DFT results

Crystal	Space group	Case	Method	Remark	Result	experiment
Ti2Zn3Al3	P4mm	spin-orbit: if heavy	isotropic Eliashberg theory in r²SCAN	-	superconducting temperature by isotropic Eliashberg theory 0.0 K	-
CaZn2N2	P-3m1	-	HSE06 hybrid DFT	-	calculated band gap 1.89 eV	band gap 1.9 eV (crystalline CaZn2N2, powder, 300 K, optical absorption)
Ge2AsTe6	C2/c	-	r²SCAN+rVV10	-	formation energy 0.06 eV/atom	-
orthorhombic ZnAs	-	-	strained cells' levels (r²SCAN, without spin-orbit coupling)	-	electrons' deformation potential 2.6 eV	-
CaInBr3	Cmcm	-	r2SCAN meta-GGA	-	density 4.00 g/cm³; energy above competing phases -2 meV/atom; cohesive energy 3.39 eV/atom	-
Sc4Bi2O	I4/mmm	-	r2SCAN meta-GGA	-	magnetic moment 0.00 μB/atom	-
Ca2Al3	Fdd2	-	r2SCAN meta-GGA	-	volume 24.4 Å³/atom	-
rock-salt HgTe	-	-	r²SCAN+rVV10	-	magnetic moment 0.00 μB/atom	-
Sr2LaNbO6	P21/c	(100)-oriented surface	r2SCAN meta-GGA	-	surface energy 0.88 J/m2	-
MnCo3Ga4	P4/mmm	(111)-oriented surface	r2SCAN meta-GGA	-	work function 4.56 eV	-
Rb2WO4	C2/m	-	r2SCAN meta-GGA	-	electronic permittivity by r2SCAN 2.54	-
W17O47	P2/m	-	HSE06 hybrid DFT	-	density 7.54 g/cm³; energy above competing phases -12 meV/atom	-
LiMo2O4	Imm2	-	HSE06 hybrid DFT	-	largest atomic moment 0.69 μB; magnetisation 0.16 T; lead of parallel spins over the best other order 2 meV per magnetic atom	-
Cd2SnSiP4	I-4	-	r2SCAN meta-GGA	-	formation energy -0.23 eV/atom	-
LiRhHfO4	Imma	(103)-oriented surface	r2SCAN meta-GGA	may be polar	surface energy 1.51 J/m2	-
Cs2CuNbTe4	Fddd	-	HSE06 hybrid DFT	-	calculated least direct gap 1.94 eV	-
AgAl5Te8	P-42m	-	HSE06 hybrid DFT	-	calculated least direct gap 1.70 eV	-
InSbSe	Pnma	-	rev-vdW-DF2	-	magnetic moment 0.00 μB/atom	-
Ti2ZnB2	Cmmm	-	r2SCAN meta-GGA	-	formation energy -0.77 eV/atom	-
Sc3GaO6	R-3	(0001)-oriented surface	r2SCAN meta-GGA	-	surface energy 1.58 J/m2	-
ZrTi2Bi	Cmcm	-	r2SCAN meta-GGA	-	density 7.86 g/cm³; energy above competing phases -47 meV/atom; cohesive energy 4.65 eV/atom; states at Fermi level 0.53 per eV per atom	-
MgBeTe2	I-42d	-	HSE06 hybrid DFT	-	lattice thermal conductivity along a at 300 K by the Boltzmann equation in HSE06 16.94 W/(m K); lattice thermal conductivity along b at 300 K by the Boltzmann equation in HSE06 16.94 W/(m K); lattice thermal conductivity along c at 300 K by the Boltzmann equation in HSE06 14.77 W/(m K); free path beyond which half of the heat is carried at 300 K by the Boltzmann equation in HSE06 102.1 nm; mean lattice thermal conductivity with one isotope of each element at 300 K by the Boltzmann equation in HSE06 18.58 W/(m K); share of the heat-carrying phonons' scattering that is by four-phonon collisions at 300 K by the Boltzmann equation in HSE06 14.0 %	-
PbZrO3	Amm2	-	HSE06 hybrid DFT	-	complexity factor of the holes in HSE06 1.1; hole mass in HSE06, in the lightest direction 0.38 mₑ; hole mass in HSE06, in the heaviest direction 1.02 mₑ; least vertical distance from the holes' band to the next, near its edge, in HSE06 1.05 eV; assured complexity factor of the holes in HSE06 1.1; assured density-of-states mass of the holes in HSE06 0.67 mₑ	-
ilmenite AgSbO3	-	-	r²SCANh	-	static dielectric constant 9.8	-
Sn5SbTe4	I4/mmm	-	r²SCAN+rVV10	-	bulk modulus 48 GPa	-
SiAs2	Pnma	-	r²SCAN+D4	-	density 4.19 g/cm³; energy above competing phases -33 meV/atom	SiAs2 (Pbam): density 4.3 g/cm³
LiMgIn	P63/mmc	(10-12) surface	r2SCAN meta-GGA	-	surface energy 0.63 J/m2	-
MgAl2Te4	I-4	-	AMSET without the carriers' screening of phonons (r²SCAN's bands fitted to HSE06's, with spin-orbit coupling)	-	share of polar phonons in the pure crystal's scattering of electrons at 300 K 93 %; ratio of the best axis's peak power factor with electrons at 300 K by AMSET to the worst axis's at that doping 1.1; peak power factor with electrons at 300 K by AMSET along the best axis 14.3 μW/(cm K²); conductivity with 10¹⁹ electrons per cm³ at 300 K by AMSET 79 S/cm; mobility with 10¹⁹ electrons per cm³ at 300 K by AMSET 50 cm²/(V s)	-
In2V2O7	Fd-3m	-	r2SCAN meta-GGA	-	shear modulus 60 GPa; Young's modulus 165 GPa	-
AgInS2	Pna21	-	a fit to the RPA's screening (on r²SCAN's bands)	-	inverse range of the screening 1.22 Å⁻¹	-
ordered Mg0.25Cd0.75Te	I-42m	-	HSE06 hybrid DFT	-	calculated least direct gap 1.95 eV	-
V5ZnGa4	P4/mmm	-	Meep, on r²SCAN	-	wire-grid extinction ratio at 193 nm 22.8 dB; wire-grid transmittance at 193 nm 37 %	-